{"compound": "tetragonal I2RbTl", "space_group": "P4/mmm", "method": "r2SCAN shifted to the HSE06 gap + SOC", "refractive index at 589 nm (across c)": 2.44, "refractive index at 589 nm (along c)": 2.40}
{"compound": "orthorhombic strontium metasilicate (SrSiO3)", "space_group": "Pna21", "method": "r2SCAN meta-GGA", "gap slope with pressure [meV/GPa]": 72.5, "calculated gap slope with log volume [eV]": -4.49, "calculated least direct gap slope with log volume [eV]": -4.49, "hydrostatic bulk modulus [GPa]": 61.9, "observed": "SrSiO3 (Pm-3m): bulk modulus 211 GPa (diamond-anvil cell P-V data)"}
{"compound": "Pd3Pt3In2", "space_group": "Pmmm", "method": "r2SCAN meta-GGA", "resistivity times mean free path along worst axis [×10⁻¹⁶ Ω m²]": 11.6}
{"compound": "orthorhombic Gd2O4SiTe", "space_group": "Pbcm", "method": "r2SCAN meta-GGA", "mean Bader charge (Gd) [e]": 2.10, "mean Bader charge (Si) [e]": 3.29, "mean Bader charge (O) [e]": -1.59, "mean Bader charge (Te) [e]": -1.15}